DFT results

NaPoI in P4/nmm was studied in PBE, where its magnetic moment per atom equals 0.0 Bohr magnetons per atom.
Within r2SCAN+rVV10, Nb2Se9 in P-1 is found to have a cell volume per atom of 26 A^3/atom.
Within r²SCAN, Mg2AsN3 in Cmc21 is found to have a m_e* of 0.30 m_0.
Tl2MgSe2 in P-4m2 was studied in r2SCAN+rVV10, where its DOS effective mass of electrons m_de equals 0.80 m_0, its effective electron mass m_n* in the direction of lowest mass equals 0.27 m_0, its m*_e along the heaviest axis equals 0.38 m_0, its energy separation to the next conduction band at the CBM equals 1.32 eV, its density of states effective mass of holes m_dh equals 1.47 m_0 and its minimum eigenvalue of the hole effective-mass tensor equals 0.40 m_0.
Y2ThRh9H3 in P-3m1 was studied in phonons alone in r2SCAN, at 300 K, where its electron MFP at room temperature from r²SCAN equals 4.2 nm.
Within r2SCAN+D4, Ga3Rh in Cmcm is found to have a formation energy from the elements of -0.3 eV/atom. In the lab, Ga3Rh (P42/mnm) shows a formation enthalpy of -179 kJ/mol (by direct synthesis calorimetry).
defect chalcopyrite zinc indium telluride was studied in r2SCAN+rVV10, where its static ε_r equals 12.
NbAlCa2O6 in R-3 was studied in HSE06, where its calculated smallest direct gap equals 5.15 eV.
Within r²SCAN, CsCl-type CuY is found to have a formation energy from the elements of -0.2 eV/atom. As measured, CuY (Pm-3m) has a formation enthalpy of -39 kJ/mol, or -0.2 eV/atom.
Within r²SCAN, Al6CuPd3 in P-3m1 is found to have a photon-energy span of the hyperbolic band of 0.00 eV, a chroma C* of 33, a L* of 82, a CIELAB a* of 19, a b* value of 28 and a smallest principal value of ħω_p of 5.86 eV.
Within r²SCAN, L12 TaRh3 in Pm-3m is found to have a ρ_calc of 14.10 g/cm^3, a ΔE vs. competing phases of -104 meV atom⁻¹, an atomisation energy per atom of 6.72 eV/atom and a N(E_F) of 0.47 per eV per atom.
zirconium trichloride in C2/m was studied in r2SCAN+rVV10 (remark: without LO-TO splitting), where its ω_max(Γ) equals 349 1/cm.
Within r2SCAN+D4, VO(OH) in Cmc21 is found to have a ρ_calc of 3.83 g/cm^3 and a ΔE vs. competing phases of 29 meV atom⁻¹. Measurements on VO(OH) (montroseite, Pnma) find a density of 4 g/cm³.
CrLuC2 in Pnma was studied in a learned potential, quasi-harmonic to first order, on a structure that the potential relaxed and DFT didn't, where its α_L (directional avg., 300 K, ML potential) equals 7.2 ppm/°C, its average coefficient of linear thermal expansion between 300 and 1000 K from a machine-learned interatomic potential equals 8.6 ppm/°C, its Grüneisen γ (300 K, ML potential) equals 1.59, its α_V K_T (300 K, ML potential) equals 4.45 MPa/K, its α_a(300 K) from a machine-learned interatomic potential equals -0.4 ppm/°C and its coefficient of thermal expansion in the b direction at room temperature calculated with a machine learning interatomic potential equals 16.8 ppm/°C.
Ca2Cd3 in P4/mbm was studied in PBE, where its formation energy from the elements equals -0.3 eV/atom.
Within r2SCAN+rVV10, BaPTe3 in P21/c is found to have a static ε_r of 12.